First-principles data

[HSE06@PBE] SnGeO₄ in Cmmm, -2% biaxial strain in the (001) plane: theoretical band gap = 2.57 eV
[DFT (PBE)] Li2O3 in Pn-3m, on the lattice of Ag2O3: theoretical band gap = 0.00 eV
[PBE+U] AgFeF₄ in Cmmm, -1.5% uniaxial strain along [100]: theoretical band gap = 1.47 eV
[PBE0@PBE] NaReS₄ in I4₁/amd: theoretical band gap = 1.81 eV
[DFT (r2SCAN)] LaMnO₃ in Pnma, +0.8% biaxial strain in the (001) plane: theoretical band gap = 0.00 eV; vs experiment: unstrained LaMnO3 (Pnma): band gap = 1.1 eV (approximate value)
[DFT (PBEsol)] zinc-blende CdTe in F-43m, +0.5% uniaxial strain along [111]: theoretical band gap = 0.63 eV; vs experiment: unstrained CdTe (sphalerite, F-43m): band gap = 1.5 eV (at Γ)
[GW (G₀W₀@PBE)] Ga₂AlN₃ in R3: theoretical band gap = 3.96 eV; vs experiment: Ga2AlN3 (alloy, P63mc): band gap = 4.09 eV (film, photoluminescence peak)
[DFT (PBEsol)] YFeO₃ in P6₃/mmc (remark: not the ground state): theoretical band gap = 0.00 eV; vs experiment: YFeO3 (Pnma): band gap = 2.6 eV (n-type electrode)
[DFT (PBEsol)] PbSnSbCl in R3m, +2% biaxial strain in the (0001) plane (remark: doubtful: the gap is so narrow that the bands may be crossed or inverted): theoretical band gap = 0.11 eV
[HSE06+D3(BJ)-ATM] Ga2SeS in P-3m1: theoretical band gap = 2.03 eV
[hybrid DFT (HSE06)] Cu₂BiSbS₄ in P2₁/m: theoretical band gap = 1.24 eV
[DFT (PBE)] Hf₂Zr₃Pb in P6̄m2: theoretical band gap = 0.00 eV